First-principles data

According to PBE+D3(BJ), Sb2SSe2 (P3m1) (at 3 GPa) has a mean atomic volume of 24.4 Å³/atom.
At the r2SCAN meta-GGA level, triclinic InAl2GaAs3Sb (P1, #1) (P1 configuration, 58% heteroatomic pairs) shows a mean atomic volume of 25.7 Å³/atom.
According to DFT (PBE), orthorhombic PtNiGeSi (Pmn2_1, #31) (biaxial ε_∥ = +0.8%, (100) plane) has a mean atomic volume of 14.8 Å³/atom.
According to PW91, rock-salt PbSe (Fm-3m, #225) has a mean atomic volume of 29.9 Å³/atom. As measured, it has a volume of 28.67 Å³/atom (298 K, diffraction).